DFT results

With PBEsol, we obtain for Nb3Co in No. 123 (on the lattice of Nb3Ru) a density of states within about 0.2 eV of the Fermi level of 0.846 states/eV per atom, a mean Fermi velocity of 4.003 10⁵ m/s, a spin polarisation near the Fermi level of 16.96 % and a largest spin moment on one atom of 1.042 μB.
With LDA, we obtain for beta-WB in Cmcm (-0.8% uniaxial strain along [010]) a density of states within about 0.2 eV of the Fermi level of 0.398 states/eV per atom and a mean Fermi velocity of 6.536 10⁵ m/s.
Calculations on CoPd2Zn in No. 99 with MVS yield a density of states within about 0.2 eV of the Fermi level of 0.631 states/eV per atom, a mean Fermi velocity of 3.601 10⁵ m/s, a spin polarisation near the Fermi level of -48.88 % and a largest spin moment on one atom of 1.939 μB.
With HSE06, we obtain for chromium diboride in No. 166 (+2.4% biaxial strain in the (10-10) plane) a density of states within about 0.2 eV of the Fermi level of 0.213 states/eV per atom.
With r2SCAN, we obtain for NbNi4 in I4/m a density of states within about 0.2 eV of the Fermi level of 1.150 states/eV per atom, a shear modulus (Hill average) of 77.47 GPa, a Young's modulus (Hill average) of 208.6 GPa, an elastic constant C11 of 309.9 GPa, an elastic constant C12 of 173.2 GPa and an elastic constant C13 of 194.2 GPa.
Calculations on TaNb2Mo3 in No. 10 (-1.5% biaxial strain in the (001) plane, other dimensions held) with r2SCAN yield a density of states within about 0.2 eV of the Fermi level of 0.611 states/eV per atom, an energy relative to the unstrained cell of 12.98 meV/atom and a mean in-plane stress, positive in tension of -8.094 GPa.
Calculations on Co3Ni4 in No. 12 with r2SCAN yield a density of states within about 0.2 eV of the Fermi level of 0.856 states/eV per atom, a spin polarisation near the Fermi level of -67.23 % and a largest spin moment on one atom of 1.961 μB.
Calculations on AuAl8 in No. 139 (+0.75% biaxial strain in the (100) plane) with r2SCAN yield a density of states within about 0.2 eV of the Fermi level of 0.309 states/eV per atom, an energy relative to the unstrained cell of 1.050 meV/atom and a mean in-plane stress, positive in tension of 1.400 GPa.
With vdW-DF3-opt2, we obtain for La6SiPb2 in No. 38 a density of states within about 0.2 eV of the Fermi level of 0.980 states/eV per atom.
Calculations on Cu3AsS3Se in No. 8 with MS-PBEl yield a density of states within about 0.2 eV of the Fermi level of 0.108 states/eV per atom.
With LDA, we obtain for TiPt3Al5 in No. 44 (+3% uniaxial strain along [100]) a density of states within about 0.2 eV of the Fermi level of 0.578 states/eV per atom.
With LDA, we obtain for TiCr2S6 in C2/m (-1.5% uniaxial strain along [010]) (remark: doubtful: the run may have ended in a false, metastable or unconverged electronic or spin state) a density of states within about 0.2 eV of the Fermi level of 1.306 states/eV per atom and a largest spin moment on one atom of 0.000 μB.
Calculations on La2PdPtGe2N2 in No. 115 (+1.6% uniaxial strain along [110], other dimensions held) with r2SCAN yield a density of states within about 0.2 eV of the Fermi level of 0.400 states/eV per atom, an energy relative to the unstrained cell of 2.021 meV/atom and a uniaxial stress, positive in tension of 2.365 GPa.
Measurements on unstrained V2O3 (R-3c) find an ordered moment of 1.2 μB (for V). With r2SCAN, we obtain for corundum-type V2O3 in R-3c (+3.38% shear strain between [0001] and [11-20]) a density of states within about 0.2 eV of the Fermi level of 0.492 states/eV per atom, a spin polarisation near the Fermi level of 100 %, a largest spin moment on one atom of 1.907 μB, an energy relative to the unstrained cell of 2.993 meV/atom and a shear stress of 2.993 GPa.
With LAK, we obtain for Nb5Ta in P-62m a density of states within about 0.2 eV of the Fermi level of 1.264 states/eV per atom.
With PBEsol, we obtain for LiPt3 in No. 221 a density of states within about 0.2 eV of the Fermi level of 0.566 states/eV per atom, a shear modulus (Hill average) of 98.15 GPa, a Young's modulus (Hill average) of 255.2 GPa, an elastic constant C11 of 303.1 GPa, an elastic constant C12 of 167.6 GPa and an elastic constant C44 of 125.8 GPa.
With vdW-DF3-opt1, we obtain for MoSeTe in C2/m a density of states within about 0.2 eV of the Fermi level of 0.394 states/eV per atom.
With r2SCAN, we obtain for PtPd5 in No. 189 a density of states within about 0.2 eV of the Fermi level of 2.134 states/eV per atom.
With PBEsol, we obtain for Sc2Hf2CoIrCu2 in No. 115 (+4.5% biaxial strain in the (100) plane, other dimensions held) a density of states within about 0.2 eV of the Fermi level of 0.787 states/eV per atom, an energy relative to the unstrained cell of 59.60 meV/atom and a mean in-plane stress, positive in tension of 11.97 GPa.
Calculations on BaSrAu3Al4As in No. 25 with PBEsol yield a density of states within about 0.2 eV of the Fermi level of 0.492 states/eV per atom.
Calculations on NiCo3Ge3Si in No. 146 (-0.8% biaxial strain in the (10-10) plane) with PBEsol yield a density of states within about 0.2 eV of the Fermi level of 0.425 states/eV per atom, an energy relative to the unstrained cell of 1.598 meV/atom and a mean in-plane stress, positive in tension of -2.790 GPa.
With LDA, we obtain for NaGaSSe in No. 156 a density of states within about 0.2 eV of the Fermi level of 1.046 states/eV per atom and a mean Fermi velocity of 2.277 10⁵ m/s.
Calculations on Ge5Si4C in No. 44 (at 5 GPa) with PBEsol yield a density of states within about 0.2 eV of the Fermi level of 0.089 states/eV per atom.
With PBEsol, we obtain for MoIrCuAl5 in No. 156 a density of states within about 0.2 eV of the Fermi level of 0.571 states/eV per atom.
Calculations on V2InN in No. 160 with r2SCAN yield a density of states within about 0.2 eV of the Fermi level of 0.728 states/eV per atom and a mean Fermi velocity of 3.010 10⁵ m/s.
With PBEsol, we obtain for Ca2N2S in No. 15 (at 2 GPa) a density of states within about 0.2 eV of the Fermi level of 0.515 states/eV per atom.
With AM05, we obtain for TiTaCo in Fmmm (+4.5% biaxial strain in the (010) plane) a density of states within about 0.2 eV of the Fermi level of 1.202 states/eV per atom.
With PBEsol, we obtain for Sr2PtZn in No. 160 a density of states within about 0.2 eV of the Fermi level of 0.578 states/eV per atom.
As measured, Fe3Si (Fm-3m) has an ordered moment of 1.35 μB (DO3 ordered, for Fe, polarized neutron diffraction). Calculations on Fe3Si in Fm-3m with r2SCAN+SOC yield a density of states within about 0.2 eV of the Fermi level of 0.738 states/eV per atom, a largest spin moment on one atom of 2.618 μB and a largest orbital moment on one atom, in size of 0.053 μB.
Calculations on MnAu5 in No. 65 with PBEsol yield a density of states within about 0.2 eV of the Fermi level of 0.384 states/eV per atom, a spin polarisation near the Fermi level of -24.50 % and a largest spin moment on one atom of 3.986 μB.
Calculations on MnFeAu4Zn2 in No. 123 with PBEsol yield a density of states within about 0.2 eV of the Fermi level of 0.495 states/eV per atom, a spin polarisation near the Fermi level of -40.59 % and a largest spin moment on one atom of 3.761 μB.
With PBEsol+D3(BJ), we obtain for C15 ScIr2 in No. 227 a density of states within about 0.2 eV of the Fermi level of 0.702 states/eV per atom, a shear modulus (Hill average) of 121.6 GPa, a Young's modulus (Hill average) of 314.8 GPa, an elastic constant C11 of 373.2 GPa, an elastic constant C12 of 196.3 GPa and an elastic constant C44 of 150.5 GPa.